[DFT-r2SCAN] Ag2Zn3Al3 (space group R32): volume = 16 Å³ per atom
[DFT-r2SCAN] ordered MgAs0.5P3.5 (space group P1), under biaxial strain of -2% in the (001) plane: energy relative to the unstrained cell = 6.194 meV/atom, mean in-plane stress, positive in tension = -2.522 GPa
[PET-MAD-S 1.6 (machine-learned potential)] Ag2CuVTe4 (space group P-42m): elastic constant C44 = 11.26 GPa, Poisson's ratio (Hill average) = 0.287, longitudinal speed of sound in a polycrystal = 2.440 km/s, transverse speed of sound in a polycrystal = 1.333 km/s, elastic Debye temperature = 141.3 K
[DFT (LDA)] CsK2ScP2O8 (space group P-3m1): volume = 14 Å³ per atom [experiment: volume = 14.72 Å³/atom (293 K, diffraction)]
[OFR2] BaIn2Ga2 (space group I4/mmm), +3.6% biaxial strain in the (110) plane: density of states within about 0.2 eV of the Fermi level = 0.279 states/eV per atom, energy relative to the unstrained cell = 18.38 meV/atom, mean in-plane stress, positive in tension = 3.028 GPa
[rev-vdW-DF2] AuAsS2 (space group Pm): bulk modulus = 24 GPa
[HSE06+D3(BJ)] Zr2NbTe2 (space group I4/mmm): volume = 22 Å³ per atom
[AM05] BaCuSn3 (space group I4mm): volume = 26 Å³ per atom
[DFT-r2SCAN] CsRb4I2Cl3 (space group Immm): mean electron effective mass = 0.41 electron masses
[optB88-vdW] Sc3Ru2Zn (space group P4/mmm): density of states within about 0.2 eV of the Fermi level = 0.648 states/eV per atom
[DFT-r2SCAN] BeAl2SiAs4 (space group I-42m): density = 3.874 g/cm³, mean distance to the nearest neighbour = 2.343 Å, lattice constant a = 5.504 Å, lattice constant c = 11.06 Å, mean distance from the As site to its 4 nearest neighbours = 2.388 Å
[rigid-ion Morse (force field)] Ba4Ge3O10 (space group I4/mmm): bulk modulus = 146 GPa
[rVV10] γ-GeSe: lowest optical phonon at the zone centre (negative if imaginary) = 21.46 cm⁻¹
[r2SCAN+D3(BJ)-ATM] ordered Sc0.2Ga0.8N (space group I4/m): static dielectric constant = 239
[DFT-PBEsol] Cs2TeI4Cl2 (space group I4/mmm): volume = 40 Å³ per atom
[DSH] InAl3Ga3P4Sb3 (space group Cm), under biaxial strain of +1.5% in the (001) plane: calculated smallest direct gap = 1.038 eV
[r2SCAN+rVV10] ordered Bi2Se0.5Te2.5 (space group R-3m), -1.6% uniaxial strain parallel to [1-100]: lattice constant a = 4.300 Å, lattice constant c = 62.63 Å, density = 7.638 g/cm³, mean distance to the nearest neighbour = 3.065 Å, shortest distance from Se to its first shell of neighbours = 3.091 Å, longest distance from Se to its first shell of neighbours = 3.101 Å
[DFT-HSE06] Ra2LaAsO6 (space group Fm-3m): calculated smallest direct gap = 5.431 eV
[DFT-r2SCAN] GaAu2Cu9 (space group P-3m1): formation energy = 0.0 eV per atom
[DFT-HSE06] CsRbGeCl4 (space group I4mm): lattice constant a = 5.266 Å, lattice constant c = 16.98 Å, density = 3.052 g/cm³, mean distance to the nearest neighbour = 2.847 Å, shortest distance from Ge to its first shell of neighbours = 2.509 Å, longest distance from Ge to its first shell of neighbours = 2.894 Å
[DFT-r2SCAN] TaZnPtNi (space group I-4m2): resistivity times mean free path, ρλ (in the basal plane) = 10.53 10⁻¹⁶ Ω m², resistivity times mean free path, ρλ (along c) = 52.12 10⁻¹⁶ Ω m²
[DFT-r2SCAN] Sn3SiGe4 (space group Cm): calculated band gap = 0.0 eV
[DFT-HSE06] K3RbSnGeAs4 (space group P1): highest zone-centre vibration of the computed cell = 256.9 cm⁻¹, energy of mixing from K3RbGe2As4 and K3RbSn2As4 in the Cm structure = 4.557 meV/atom
[DFT-HSE06] Sr2AlTaO6 (space group C2/m): calculated smallest direct gap = 5.270 eV
[DFT-r2SCAN] Ba3AsCl3 (space group Pm-3m): density = 3.664 g/cm³, mean distance to the nearest neighbour = 3.227 Å, lattice constant a = 6.454 Å, mean distance from the Ba site to its 6 nearest neighbours = 3.227 Å
[r2SCAN+D3(BJ)] ordered GaTe0.75Se0.25 (space group P3m1), [0001], [11-20] shear strain component = +1.5% (remark: without LO-TO splitting): highest zone-center phonon frequency = 294 cm⁻¹
[PET-OMAD-S (machine-learned potential)] SiAsN (space group P213): transverse speed of sound in a polycrystal = 4.034 km/s, elastic Debye temperature = 582.0 K
[DFT-r2SCAN] AgCu2AsTe4 (space group I-42m): volume = 28 Å³ per atom
[r2SCAN+D3(BJ)] Na2Ga2SSe3 (space group R3m): volume = 25 Å³ per atom
[DFT-HSE06] AgZn2AlS4 (space group I-42m): formation energy = -0.9 eV per atom
[PET-OMAD-S (machine-learned potential)] YRuAl (space group P-62m): bulk modulus = 113 GPa
[PET-OMat-S (machine-learned potential)] LiHSe (space group Cc), +0.8% uniaxial strain parallel to [001]: volume = 19 Å³ per atom